Q: What does DD-RSH-CAM give for CsIO3 (R3m)?
A: The computed Eg^dir is 6.191 eV.
As measured, it has a band gap of 4.2 eV (powder).

Task: estimate the MACE-MPA-0 (machine-learned potential) result for BaSrGa₄O₈ (P3̄1m, No. 162) (remark: without LO-TO splitting).
Answer: top zone-centre optical mode 784 cm⁻¹

Task: estimate the RPA@r2SCAN result for AgHg₂BSe₄ (I4̄, No. 82).
Answer: formation energy per atom -0.17 eV/atom

Task: estimate the r²SCAN result for GaSnSb (P-3m1) (+1.5% uniaxial strain along [1-100]) (remark: without LO-TO splitting).
Answer: top zone-centre optical mode 244 cm⁻¹

Task: estimate the GGA-PBEsol result for Na₃AuSe₂ (R3̄c, No. 167) (using the Na₃AuS₂ cell parameters).
Answer: wavenumber of the lowest-lying optical phonon at the Brillouin zone centre (negative if imaginary) 48.58 cm⁻¹, orientationally averaged electronic relative permittivity εr,∞ 5.310, directionally averaged long-wavelength refractive index 2.304 and extraordinary minus ordinary refractive index 0.624

Task: estimate the PBEsol+DMFT result for beta-MoB (Cmcm, No. 63) ((100) biaxial strain, ε = +3.6%).
Answer: computed band gap 0.00 eV
Experimentally, unstrained MoB (β, Cmcm) has a band gap of 0 eV (metallic, no gap).

Q: What does r2SCAN+D3(BJ)+SOC give for TaWSe₃Te (P3m1, No. 156)?
A: The mean density of states in a window of roughly ±0.2 eV centred on EF is 0.421 states/eV per atom.

Task: estimate the HSE06 result for In₄Al₃P₄Sb₃ (R3m, No. 160).
Answer: computed band gap 0.27 eV